SnBaBr4 in P4/nmm (constrained to the PbSnBr4 lattice) was studied in LDA, where its computed band-gap energy equals 2.3 eV.
Within r2SCAN, ordered GaAs0.875P0.125 in P3m1 is found to have an average volume per atom of 22 Å³/atom.
ZnGa in P4/mmm was studied in LDA (remark: doubtful), where its mean magnitude of the group velocity on the Fermi surface equals 12.99 10⁵ m/s.
Within TPSS, Ruddlesden–Popper Ta2SrLi2O7 in I4/mmm is found to have a computed band-gap energy of 2.3 eV. In experiments on Ta2SrLi2O7 (I4/mmm), the band gap is 3.9 eV (powder, diffuse reflectance).
Pb2SeCTe5 in P3m1 was studied in rVV10, where its average volume per atom equals 30 Å³/atom.
Within MACE-MPA-0 (machine-learned potential), rocksalt scandium monosulfide in Fm-3m (remark: without LO-TO splitting) is found to have a highest optical phonon frequency at Γ of 283 cm-1.
Within LDA, cotunnite-type magnesium hydride (remark: doubtful: it includes the strain energy of another functional's geometry) is found to have a total energy with respect to the rutile-type structure of 48.09 meV atom⁻¹.
delafossite copper tantalum nitride (under biaxial strain of +1.6% in the (10-10) plane, other dimensions fixed) was studied in PBE, where its hole effective mass (harmonic mean over directions) equals 0.347 m₀, its strain energy equals 9.301 meV atom⁻¹ and its average in-plane stress (tensile positive) equals 7.851 GPa.
ordered InP0.2As0.6Sb0.2 in R3m was studied in SevenNet-l3i5 (machine-learned potential), where its G_Hill equals 20.38 GPa, its E_VRH equals 53.09 GPa, its elastic stiffness c11 equals 73.51 GPa, its elastic stiffness c12 equals 31.24 GPa, its elastic stiffness c13 equals 28.27 GPa and its elastic stiffness c33 equals 81.68 GPa.
Within rSCAN, NiPdPtRu3 in Pmm2 (-1% (001) biaxial strain) is found to have a N(E) within ~0.2 eV of EF of 1.370 states/eV per atom.
AuCuSn8 in C222 (+1% uniaxial strain along [100]) was studied in PBEsol (remark: doubtful), where its N(E) within ~0.2 eV of EF equals 0.463 states/eV per atom.
LiBaTeF in P4/nmm was studied in PBE, where its CBM effective mass equals 0.50 m₀.
ordered In0.875Ga0.125As in Pmm2 was studied in PBEsol, where its computed band-gap energy equals 0.0 eV.
Within r2SCAN, Hg2AgAu in Fm-3m (remark: doubtful: it includes the strain energy of another functional's geometry) is found to have a formation energy from the elements of 0.1 eV per atom.
Within PBEsol, GaAlAsSb in P3m1 is found to have a lowest q = 0 optical phonon frequency ν_opt (minus sign if imaginary) of 45.96 cm-1.
Within PBE, CsCl-type HgLa in Pm-3m is found to have a N(E) within ~0.2 eV of EF of 1.463 states/eV per atom and a mean magnitude of the group velocity on the Fermi surface of 3.062 10⁵ m/s.